Simulation summary

With SevenNet-0 (machine-learned potential), we obtain for WZnAl2 (I-4m2) a volume of 15 Å³ per atom.
With PET-OMAD-S (machine-learned potential), we obtain for BaIrRh2In4 (R-3m) (+4.5% biaxial strain in the (11-20) plane) a volume of 23 Å³ per atom.
With DFT-LDA, we obtain for rhombohedral Hg3ZnSTe3 (R3m) a volume of 30 Å³ per atom.
Calculations on cubic CrFe4Rh (F-43m) ((001) biaxial strain, ε = +0.75%) with SevenNet-0 (machine-learned potential) yield a volume of 12 Å³ per atom.
Calculations on orthorhombic Co5Ni3Pt2 (Amm2) with r2SCAN meta-GGA yield a volume of 12 Å³ per atom.
With DFT (PBEsol), we obtain for trigonal PtGe4 (P3121) a volume of 18 Å³ per atom.
With r2SCAN meta-GGA, we obtain for rhombohedral CsRb3Gd4Se8 (R-3m) a volume of 32 Å³ per atom.
With r2SCAN meta-GGA, we obtain for tetragonal BeCaO2 (I-42d) a volume of 10 Å³ per atom.
With r2SCAN meta-GGA, we obtain for orthorhombic La2Ni2Au (Cmmm) a volume of 21 Å³ per atom.
Calculations on orthorhombic Cu2ZnSnS2Se2 (Fmm2) with CAM-B3LYP yield a volume of 22 Å³ per atom.
Calculations on orthorhombic TiTaRe3 (Fmm2) ((001) biaxial strain, ε = -2.4%) with PET-MAD-S 1.6 (machine-learned potential) yield a volume of 15 Å³ per atom.
Calculations on Rh2Pt5 (C2/m) with PET-OMAD-S (machine-learned potential) yield a volume of 15 Å³ per atom.
With MACE-MPA-0 (machine-learned potential), we obtain for cubic Cs2WBr6 (Fm-3m) a volume of 38 Å³ per atom. As measured, Cs2WBr6 (Fm-3m) has a volume of 34.34 Å³/atom (diffraction).
With DFT (PBEsol), we obtain for hexagonal Sc3CoIn3Ge2 (P-62m) a volume of 19 Å³ per atom.
With r2SCAN meta-GGA, we obtain for tetragonal V5Ru2Fe (I4/mmm) (under uniaxial strain of +2% in the [001] direction) a volume of 13 Å³ per atom.
With rev-vdW-DF2, we obtain for L10 AuCu (P4/mmm) ((100) biaxial strain, ε = -4.5%) a volume of 15 Å³ per atom. When unstrained AuCu (P4/mmm) is measured, the volume is 14.39 Å³/atom (diffraction).
With DFT (PBEsol), we obtain for monoclinic ordered In0.75Al0.25As (Cm) a volume of 27 Å³ per atom.
Calculations on tetragonal Ba6Bi3N2 (I4/mmm) (under uniaxial strain of -2% in the [110] direction) with HISS (remark: doubtful: it relaxed to a cell whose proportions differ from the given one's by over 8%) yield a volume of 37 Å³ per atom.
Calculations on rhombohedral LaScAl2O6 (R32) with r2SCAN meta-GGA yield a volume of 10 Å³ per atom.
With PET-OMAD-S (machine-learned potential), we obtain for trigonal ZnS (P3m1) a volume of 19 Å³ per atom. In the lab, ZnS (8-layer polytype, P63mc) shows a volume of 19.71 Å³/atom (diffraction).
With HSE06 hybrid DFT, we obtain for MnP-type MoAs a volume of 16 Å³ per atom.
With HSE06 hybrid DFT, we obtain for tetragonal Cu4Si (I4/m) a volume of 12 Å³ per atom.
With SevenNet-l3i5 (machine-learned potential), we obtain for rhombohedral ordered ScTe0.5Se0.5 (R3m) (R3m ordered phase, 55% dissimilar pairs) a volume of 23 Å³ per atom.
With PET-MAD-S 1.6 (machine-learned potential), we obtain for orthorhombic Ag3In5 (Pmmm) a volume of 22 Å³ per atom.